Computed values

PBEsol run on monoclinic Pd2As (#15) finished: V/N = 15.6 Å^3/atom; vs measured: Pd2As (Cmc21): volume 14.98 Å³/atom (diffraction)
r2SCAN+rVV10 run on SmSCl (Pmmn) finished: min. optical phonon freq. (Γ point) = 29 cm^-1, ω_max(Γ) with LO–TO splitting = 349 cm^-1, minimum principal static dielectric constant ε_s,min = 6.40
r2SCAN+rVV10 run on Ge2As2Se3S2 (P-3m1) finished: min. optical phonon freq. (Γ point) = -110 cm^-1, ω_max(Γ) with LO–TO splitting = 285 cm^-1
r2SCAN run on orthorhombic NaCa2SbS4 (#42) finished: V/N = 23.4 Å^3/atom
r2SCAN+rVV10 run on orthorhombic Au2PbP2 (#63) finished: volumetric mass density = 10.57 g/cm3, cohesive energy (E_coh) = 3.72 eV/atom, total density of states (TDOS) at E_F = 0.336 per eV per atom
r2SCAN run on cubic CsCaCl3 finished: V/N = 31.6 Å^3/atom
r2SCAN run on orthorhombic Li3OsO4 (#65) finished: V/N = 8.7 Å^3/atom
isotropic Eliashberg theory in r2SCAN run on cubic BaLa7Bi8 (#225) finished: r2SCAN superconducting transition temperature from isotropic Eliashberg theory = 0.0 K